First-principles data

BiTaSe4 [Cmmm] by PBE -> lattice constant a 9.359 Å, lattice constant b 9.531 Å, lattice constant c 3.877 Å, density 6.777 g/cm³, mean distance to the nearest neighbour 2.629 Å, shortest distance from Bi to another atom 2.865 Å
Pb4SnTe5 [I4/mmm] by PBE -> electron effective mass 0.14 electron masses
1T-SnSe2 [P-3m1], biaxially strained by -1.2% in the (0001) plane by PBE+D3(BJ) (remark: without LO-TO splitting) -> highest zone-center phonon 248 cm⁻¹
HgAs2O6 [P-31m], +1.5% biaxial strain in the (0001) plane by HSE06@PBE -> calculated band gap 2.14 eV
Sc2Fe17C3 [R-3m], -1.2% axial strain in the [0001] direction by PBEsol -> lattice constant a 8.314 Å, lattice constant c 12.13 Å, density 7.375 g/cm³, mean distance to the nearest neighbour 2.008 Å, shortest distance from Fe to its first shell of neighbours 1.820 Å, longest distance from Fe to its first shell of neighbours 2.939 Å
TaSiC2 [P3m1], ordered P3m1 structure with 38% unlike-atom pairs by r2SCAN (remark: doubtful: it includes the strain energy of another functional's geometry) -> formation energy -0.04 eV per atom
TiAu [Pm-3m], on the lattice of TiPt by EAM (force field) (remark: without LO-TO splitting) -> highest zone-center phonon 214 cm⁻¹
GaBN2 [P3m1] by r²SCAN+rVV10 -> lattice constant a 2.867 Å, lattice constant c 7.150 Å, density 3.542 g/cm³, mean distance to the nearest neighbour 1.690 Å
rutile TiO2, biaxially strained by +0.75% in the (100) plane by PET-OMat-S (machine-learned potential) -> volume 10.8 Å³ per atom; vs expt.: unstrained TiO2 (P42/mnm): volume 10.39 Å³/atom (300 K, diffraction)
TaVN2 [Pmm2] by MACE-MPA-0 (machine-learned potential) -> shear modulus (Hill average) 128.9 GPa, Young's modulus (Hill average) 340.3 GPa, Poisson's ratio (Hill average) 0.320, longitudinal speed of sound in a polycrystal 6.682 km/s, transverse speed of sound in a polycrystal 3.441 km/s, elastic Debye temperature 534.1 K
LiBiO3 [R-3c] by MACE-MPA-0 (machine-learned potential) -> elastic constant C44 55.79 GPa, Poisson's ratio (Hill average) 0.292, longitudinal speed of sound in a polycrystal 4.955 km/s, transverse speed of sound in a polycrystal 2.683 km/s, elastic Debye temperature 384.2 K
BaHfO2S [P4/mmm], on the lattice of PbHfO2S by AM05 -> electron effective mass 0.39 electron masses